Simulation summary

formula  space group  theory  volume [Å³ per atom]  expt.
Rb₂RhCl₄F  P4/mmm, #123  r²SCAN+rVV10  26.8  -
LiMgPt₂  Fm-3m, #225  PBEsol  13.9  -
AgRhS₂  C2/m, #12  r²SCAN  18.6  -
Th(CN₂)₂  I4/mcm, #140  r²SCAN+rVV10  12.9  -
K₂NaP  Cmcm, #63  HSE06  32.3  -
KB₂P₂  Pmc2₁, #26  r²SCAN  20.4  -
Ir₄CuB₂  Immm, #71  r²SCAN  11.9  -
LiAuSn  P6₃/mmc, #194  r²SCAN  19.4  volume 19.01 Å³/atom (diffraction)
YCd₂In  Fm-3m, #225  PBEsol  22.8  -
Li₉Zn₂P₂F₇  Imm2, #44  r²SCAN  10.8  -
Sr2LaAlO5  Fmmm  r²SCAN  14.3  -
Ba₂BiSbI₂  P-4m2, #115  PBE+D3  37.1  -
Ba2Bi2O5  Pbam  r²SCAN  18.1  -
BiFeO₃ (bismuth ferrite)  R3c, #161  LDA  11.6  volume 12.40 Å³/atom (10 K, diffraction)
SrBi2O3(TeO3)  Cmc21  r²SCAN  16.0  -
NiGe₂Se₄  P2/m, #10  r²SCAN+rVV10  23.9  -
K₂B₆H₆ (potassium hexahydro-closo-hexaborate)  Fm-3m, #225  r²SCAN  12.1  volume 12.33 Å³/atom (diffraction)
Mg2In2SeS4  P-3m1  optB86b-vdW  23.1  -
TiMoO₂(PO₄)₂  P4/n, #85  r²SCAN+rVV10  11.1  -
MgAl2Te2S2  P-3m1  r²SCAN  26.9  -
UMoB₄  P6/mmm, #191  r²SCAN  9.8  -
BaSbSe2I  Cmcm  PBE  36.0  -
K₃Pd₇B₂  R-3m, #166  r²SCAN  17.6  -
SrPd2Ag3  Imm2  r²SCAN  19.6  -